L12 TiIr<sub>3</sub> in No. 221 / SCAN+rVV10 / volume 13.7 Å³/atom; vs experiment: volume 14.36 Å³/atom (diffraction)
NbRu in No. 59 / DFT (PBEsol) / density 10.34 g/cm³ / mean distance to the nearest neighbour 2.642 Å / lattice constant a 2.824 Å / lattice constant b 4.601 Å / lattice constant c 4.794 Å / mean distance from the Nb site to its 12 nearest neighbours 2.819 Å